Simulation summary

DFT (LDA) run on wurtzite ZnO (P63mc), (10-10) surface, 11.4 Å film finished: VBM depth below vacuum = 6.2 eV [lab value: ionisation energy = 7.82 eV ((10-10) face)]
DFT-HSE06 run on Ga2BAs3(11-20) slab (P3m1), film 3.9 angstroms in thickness finished: VBM depth below vacuum = 5.9 eV
DFT-PBE run on MgZnO2 (R-3m), (11-20) surface, 7.5 Å film finished: VBM depth below vacuum = 4.4 eV
DFT-r2SCAN run on HgZn4Se3Te2(11-20) slab (R3m), film 8.3 angstroms in thickness finished: VBM depth below vacuum = 5.6 eV